With ωB97X, we obtain for Cs2ZnSiTe4 (space group I-42m) a theoretical band gap of 6.31 eV.
Calculations on calcium hexafluoroplumbate (space group Fm-3m) (at 2 GPa) with DFT-HSE06 (remark: doubtful: the k-points may have missed a band edge, or a crossing of bands) yield a theoretical band gap of 6.17 eV.
With HSEsol, we obtain for α-MgH2 (space group P42/mnm) (at 1.5 GPa) a theoretical band gap of 4.68 eV.
Calculations on BiSb3STe5 (space group Pm) (uniaxially strained by +1.2% along [001]) with HISS+SOC (remark: doubtful: the gap is so narrow that the bands may be crossed or inverted) yield a theoretical band gap of 0.14 eV.
With r2SCAN+SOC, we obtain for Na2CdSiS3Te (space group Cm) a theoretical band gap of 1.78 eV.
Calculations on Ba3Hf2O7 (space group I4/mmm) with r2SCAN+D3(BJ)-ATM yield a theoretical band gap of 4.20 eV.
Calculations on zircon-type scandium vanadate with DFT-HSE06 yield a theoretical band gap of 4.13 eV. Measurements on it find an optical gap of 3.49 eV (77 K, lowest band of the luminescence excitation spectrum).
With vdW-DF2, we obtain for RbRhSe2 (space group R3m) (on the lattice of RbRhS2) a theoretical band gap of 0.86 eV.
Calculations on MgZn3S4 (space group P-43m) with DFT (LDA) yield a theoretical band gap of 2.13 eV. Experiment gives Zn0.75Mg0.25S (alloy, P63mc) a band gap of 3.95 eV (film, 300 K, optical transmission).
With HISS, we obtain for Sn3HfO8 (space group Immm) a theoretical band gap of 4.64 eV.
With DFT-HSE06, we obtain for zinc telluride (space group P6_422) (+2.4% biaxial (11-20) strain at constant perpendicular cell length) a theoretical band gap of 1.10 eV. Experimentally, unstrained ZnTe (cubic, F-43m) has a band gap of 2.26 eV (300 K).
Calculations on Rb2PdO2 (space group Cmc2_1) with r2SCAN0 yield a theoretical band gap of 4.18 eV.